{"compound": "tetragonal CSi9", "space_group": "No. 82", "method": "GFN1-xTB (tight binding)", "mean atomic volume [A^3/atom]": 19.3}
{"compound": "InAlO3", "space_group": "R3c", "method": "GGA-PBEsol", "mean atomic volume [A^3/atom]": 10.3}
{"compound": "Fe", "space_group": "I4/mmm", "system": "-0.8% uniaxial strain along [100]", "method": "r²SCAN", "mean atomic volume [A^3/atom]": 11.3, "measured": "unstrained Fe (Im-3m): volume = 11.70 Å³/atom (8 K, diffraction)"}
{"compound": "Sn2GeSe6", "space_group": "C2/m", "system": "-2.4% biaxial strain in the (001) plane", "method": "CHGNet 0.3.0+D3(BJ) (machine-learned potential)", "mean atomic volume [A^3/atom]": 23.6}
{"compound": "NbVZn6", "space_group": "P4/mmm", "method": "SevenNet-0 (machine-learned potential)", "mean atomic volume [A^3/atom]": 14.9}
{"compound": "epsilon1-Cu3Ge", "space_group": "Pmmn", "method": "SevenNet-0 (machine-learned potential)", "mean atomic volume [A^3/atom]": 12.8}
{"compound": "Cu3ZnO4", "space_group": "Pm-3m", "method": "SevenNet-l3i5 (machine-learned potential)", "mean atomic volume [A^3/atom]": 9.6}
{"compound": "tetragonal Ba2SbI", "space_group": "No. 123", "system": "(001)-plane biaxial strain: +1.6%", "method": "GGA-PBE", "mean atomic volume [A^3/atom]": 46.5}